Task: estimate the HSE06@PBE result for a neutral Te-on-Se antisite (6-fold site) in a sheet of Sb4SSe2Te3 (20-atom cell).
Answer: calculated largest E_g near the Fermi energy 1.042 eV and calculated E_LUMO − E_HOMO 1.042 eV

Task: estimate the PBE+D3 result for a sheet of Hg2SiO4 [Fddd] (2 layers).
Answer: valence band maximum below the vacuum level 6.7 eV

Q: What does PET-MAD-S 1.6 (machine-learned potential) give for the TiRuNiGa(110) surface [#99] (d_slab = 4.3 Å)?
A: The surface energy σ is 1.8 J/m^2.

Q: What does MEAM (force field) give for CoCu2 [I4/mmm]?
A: The incompressibility is 159 GPa.

Task: estimate the DFT-PBE result for the SnPbSeTe(100) surface [#129] (d_slab = 4.4 Å).
Answer: valence band maximum below the vacuum level 4.6 eV

Q: What does DFT-PBEsol give for a neutral C interstitial in bct Sn [I4/mmm] (32-atom cell, from the pure elements)?
A: The formation energy E_f is 2.5 eV.

Q: What does r²SCAN+D3(BJ) give for Au2CuSn3 [#194]?
A: The mean density of states in a window of roughly ±0.4 eV centred on E_F is 0.319 states/eV per atom.

Task: estimate the DFT-PBEsol result for a Sn-on-Sb substitution in Al2AsSb [#115] (dopant: Sn, 25%).
Answer: lattice parameter a 4.140 Å, c-axis lattice parameter 6.075 Å, average of the 4 shortest interatomic distances from the doping site 2.629 Å and relative change in mean atomic volume 0.093 %

Q: What does DFT-PBE give for Ga2PSb [#115]?
A: The lattice parameter a is 4.137 Å and the c-axis lattice parameter is 5.888 Å.

Q: What does DFT (r2SCAN) give for As substituting for Se in PbSnSSe [P3m1] (1 in 9)?
A: The mean density of states in a window of roughly ±0.4 eV centred on E_F is 0.112 states/eV per atom.

Task: estimate the hybrid DFT (HSE06) result for a Sb-on-Se substitution (site 1 of 3) in Mo2SSe3 [#156] (1-in-12 replacement).
Answer: calculated largest E_g near the Fermi energy 0.723 eV and calculated E_LUMO − E_HOMO 0.000 eV

Task: estimate the PET-MAD-S 1.6+D3(BJ) (machine-learned potential) result for Ga3PAsSb [#156].
Answer: incompressibility 64 GPa

Q: What does DFT-PBE give for the rhombohedral Al4C3(11-20) surface [#166] (d_slab = 6.7 Å)?
A: The CBM depth below vacuum is 3.3 eV.

Task: estimate the DFT-PBEsol result for Zr3CN2 [#11].
Answer: V/N 12 Å^3/atom

Experiment gives SiO2 (P42/mnm) an optical gap of 8.75 eV (single crystal, 290 K, optical absorption threshold).
Task: estimate the HSE06@PBE result for alpha-cristobalite SiO2.
Answer: calculated lowest direct bandgap 7.433 eV

Q: What does WC give for the Cs2InAlBr4Cl2(100) surface [#139] (d_slab = 15.8 Å) (remark: doubtful: the cells may differ in a second way, such as a distortion that only some of them made, so their differences needn't come from the stated change)?
A: The valence band maximum below the vacuum level is 5.8 eV.

Q: What does DFT-PBEsol give for a Ge-on-Ga substitution in CuAu-ordered Ga2PAs [#115] (dopant: Ge, 25%)?
A: The c-axis lattice parameter is 5.383 Å, the average of the 4 shortest interatomic distances from the doping site is 2.451 Å and the relative change in mean atomic volume is 1.741 %.

Q: What does DFT-PBEsol give for the PbHgS2(11-20) surface [#160] (d_slab = 4.1 Å)?
A: The CBM depth below vacuum is 3.4 eV.

Task: estimate the PBE+D3(BJ) result for a freestanding sheet of Bi4S3Te3 [#12] (thickness of 2 layers).
Answer: valence band maximum below the vacuum level 5.4 eV

Q: What does TPSS give for a neutral vacant Al site (site 3 of 6) in Al8As7Bi [#25] (calculated in a cell of 32 atoms) (remark: doubtful)?
A: The net spin magnetic moment per cell is 0.208 μB and the maximum local spin moment is 0.030 μB.

Q: What does PBE0@PBE give for K4ZnAs2 [#166]?
A: The calculated E_g is 1.9 eV.

Q: What does DFT-PBE give for a Sb-on-Si substitution (site 1 of 2) in TiSiC2 [#156] (1-in-8 replacement)?
A: The substitution energy is 2.4 eV.

Task: estimate the DFT-PBEsol result for ZnSc2S4 thiospinel.
Answer: V/N 20 Å^3/atom

Task: estimate the DFT (LDA) result for a neutral vacant O site (next to 6 Mg) in Mg2ZnO3 [#164] (biaxial ε_∥ = +1.2% in (0001) ({111} in cubic indices), 24 atoms/cell).
Answer: average outward displacement of the defect's nearest neighbors 0.017 Å and largest host-atom relaxation distance 0.017 Å

Task: estimate the PBE+D3(BJ) result for a neutral native Ga interstitial in Ga4SeS3 [#6] (vs. pure elements, 32 atoms/cell) (remark: doubtful: it includes the strain energy of another functional's geometry).
Answer: formation energy E_f 2.1 eV

When K2SiF6 (Fm-3m) is measured, the optical gap is 9.6 eV (powder, 7.3 K, exciton peak in synchrotron VUV luminescence excitation spectrum).
Task: estimate the HSE06@PBE result for hieratite (K2SiF6).
Answer: calculated lowest direct bandgap 9.900 eV

Q: What does DFT-PBEsol give for an As-on-Se substitution in a sheet of Al2SeS (1-in-9 replacement)?
A: The calculated largest E_g near the Fermi energy is 1.108 eV and the calculated E_LUMO − E_HOMO is 0.395 eV.

When C (graphene) is measured, the band gap is 0.5 eV (monolayer, film, epitaxial layer periodically bonded to SiC substrate, grown at 1360 C; not free-standing graphene, angle-resolved photoemission).
Task: estimate the DFT (LDA) result for a freestanding sheet of C [#69] (thickness of 5 layers).
Answer: calculated E_g 0.0 eV

Task: estimate the HSE06+D3(BJ)-ATM result for the (10-10) surface of Ba4HgCdSn2 [R-3m] (3.5 Å film).
Answer: work function φ 2.7 eV

Q: What does DFT (LDA) give for Fe2Si [#164]?
A: The net magnetic moment μ is 0.7 μB/atom.

Q: What does DFT-PBE give for the (110) surface of TiNbRu2 [P4/mmm] (4.4 Å film)?
A: The work function φ is 4.3 eV.

Q: What does BLYP give for an As-on-Si substitution (next to 6 Co and 3 Ti) in TiCoSi [#189] (dopant: As, 16.7%)?
A: The mean density of states in a window of roughly ±0.4 eV centred on E_F is 0.854 states/eV per atom.